Computed values

HSE06 run on wolframite-type NiMoO4 (space group P2/c), Ti substituting for Mo, 1 in 8 (remark: not the ground state; doubtful) finished: calculated widest gap near the Fermi level = 1.115 eV [experiment: undoped NiMoO4 (P2/c): band gap 1.7 eV (polycrystal, 295 K, optical reflectance edge)]
BEEF-vdW run on tetragonal HfTa2N (space group No. 129), Zr_{Hf} center, substituted fraction x = 1/8 finished: density of states within about 0.4 eV of the Fermi level = 0.682 states/eV per atom
HSE06 run on tetragonal CsCdAs (space group No. 129), (100) slab, 9.2-Å-thick slab finished: ionization potential = 3.10 eV
PBEsol run on orthorhombic Sr5Pd2Sn (space group No. 69), Sn_{Pd}^0 center, 32-atom cell, chemical potentials of the pure elements finished: formation energy = -0.18 eV
TASK run on Bi2SSe2 (space group R3m), sheet, 3 layers finished: calculated band gap = 1.11 eV
r2SCAN run on Ti4TaRu3Al2 (space group P4mm) finished: volume = 15.3 Å³/atom
r2SCAN run on orthorhombic BaPtNiAl5 (space group No. 44), (100) slab, 10.3-Å-thick slab finished: mean distance to the nearest neighbour = 2.538 Å, distance between the film's outermost nuclei = 8.778 Å, shortest distance between two atoms = 2.243 Å
GAM run on Ba6Mg7 (space group R-3m) finished: density of states within about 0.4 eV of the Fermi level = 1.018 states/eV per atom
PBEsol run on monoclinic Sc6Se5S (space group No. 12), (010) slab, 11.4-Å-thick slab finished: surface energy = 0.86 J/m2
r2SCAN run on monoclinic VMo2 (space group No. 12), (001) slab, 13.1-Å-thick slab finished: mean distance to the nearest neighbour = 2.607 Å, distance between the film's outermost nuclei = 10.85 Å, shortest distance between two atoms = 2.557 Å
HSE06+D3(BJ) run on In2Sb4Se4Te5 (space group Cm), sheet, 2 layers finished: calculated smallest direct gap = 0.685 eV
LDA run on orthorhombic Ca2Pd2Al4SiGe (space group No. 38) finished: density of states within about 0.4 eV of the Fermi level = 0.271 states/eV per atom
rev-vdW-DF2 run on triclinic NiIrCu12 (space group No. 2) (remark: doubtful: it includes the strain energy of another functional's geometry) finished: formation energy = 0.03 eV/atom
r2SCAN run on ScHf2Rh4Zn (space group R-3m), Cd substituting for Zn, 1 in 4 finished: density of states within about 0.4 eV of the Fermi level = 0.524 states/eV per atom
MVS run on trigonal TaSn2 (space group No. 151), O_{i}^0 center, 27-atom simulation cell finished: density of states within about 0.4 eV of the Fermi level = 0.351 states/eV per atom
r2SCAN+SOC run on Sr2Ir2CuSi3 (space group Amm2), (010) surface, 10.5 Å film finished: work function = 3.60 eV
r2SCAN run on monoclinic Cd2ZnS3 (space group No. 8) finished: lattice constant a = 14.98 Å, lattice constant b = 4.023 Å, lattice constant c = 9.650 Å
HSE06 run on monoclinic Fe2Pd8Sb (space group No. 12), (110) slab, 7.6-Å-thick slab finished: work function = 4.49 eV
r2SCAN run on TaS2, As_{S} center in a sheet, x_As = 4.17% finished: height between the outermost atoms = 3.402 Å, mean distance from the doped site to its 3 nearest neighbours = 2.599 Å, change in area per atom = 0.467 %
r2SCAN run on MgMnHfSe4 (space group Imma) (remark: doubtful: the average over energy may be far from the value at the Fermi level itself, and can even change the other way) finished: density of states within about 0.4 eV of the Fermi level = 0.081 states/eV per atom
HSE06 run on Ta5Al3 (space group Fmmm), neutral Al vacancy (9-fold site), 32-atom cell finished: density of states within about 0.4 eV of the Fermi level = 0.405 states/eV per atom
r2SCAN run on tetragonal MnGaGe (space group No. 139), (001) slab, 11.5-Å-thick slab finished: magnetic moment = 1.17 μB/atom
r2SCAN+D3(BJ) run on monoclinic PtNb2S4Se2 (space group No. 12) finished: volume = 20.1 Å³/atom
HSE06+D3(BJ) run on monoclinic TaWMo2S8 (space group No. 6), V_{S}^0 center (site 4 of 8), 24-atom simulation cell finished: density of states within about 0.4 eV of the Fermi level = 0.193 states/eV per atom
AK13 run on orthorhombic Cd2SnO4, Ca_{Sn} center, substituted fraction x = 1/4 finished: net spin moment of the cell = 2 μB, largest spin moment on one atom = 0.229 μB
MS1 run on Ta3Ni2 (space group I4/mmm), neutral Ta vacancy (13-fold site), 25-atom cell finished: density of states within about 0.4 eV of the Fermi level = 0.854 states/eV per atom
SCAN run on HfSb3 (space group Cmcm) (remark: doubtful: it includes the strain energy of another functional's geometry) finished: formation energy = -0.28 eV/atom
SCAN+rVV10 run on hexagonal MgPbSSe (space group No. 187), (11-20) slab, 8.0-Å-thick slab finished: electron affinity = 3.52 eV
r2SCAN+SOC run on orthorhombic Zr2TiIr2In3 (space group No. 38), (010) slab, 19.3-Å-thick slab finished: work function = 3.86 eV
PBEsol run on LaHfGe3 (space group P63/mmc) finished: density of states within about 0.4 eV of the Fermi level = 0.257 states/eV per atom
PBEsol run on monoclinic V2SnPtS7Te (space group No. 8) finished: density of states within about 0.4 eV of the Fermi level = 0.522 states/eV per atom, spin polarisation near the Fermi level = 4.40 %, largest spin moment on one atom = 0.319 μB, energy of mixing from Sn3PtS7Te and V3PtS7Te in the R3m structure = 33.38 meV/atom
HSE06 run on hexagonal Pd6Ag2Ge (space group No. 189), Ag_{Pd}^0 center (13-fold site), 27-atom simulation cell finished: density of states within about 0.4 eV of the Fermi level = 0.286 states/eV per atom